DFT results

Q: What does DFT (PBE) give for Sc2MgGeSi (space group Cmmm)?
A: The calculated energy band gap is 0.0 eV.

Task: estimate the HSE06 hybrid DFT result for NaBiTi<sub>2</sub>O<sub>6</sub> (sodium bismuth titanate) (space group Pmc2<sub>1</sub>, #26).
Answer: calculated energy band gap 3.8 eV
Experiment gives Bi0.5Na0.5TiO3 (rhombohedral perovskite, R3c) a band gap of 3.07 eV (powder, UV-vis absorption).